CuCo₉WTa [R3m] by r2SCAN → density of states within about 0.4 eV of the Fermi energy 0.737 states/eV per atom, spin polarisation of the electronic states near the Fermi level -60.36 %, G_Hill 94.79 GPa, VRH-averaged elastic modulus E 250.5 GPa, C11 376.7 GPa, C12 205.5 GPa
SiO2 [C2] by PBEsol → V/N 17.4 Å^3/atom; vs expt.: SiO2 (P3221): volume = 12.55 Å³/atom (diffraction)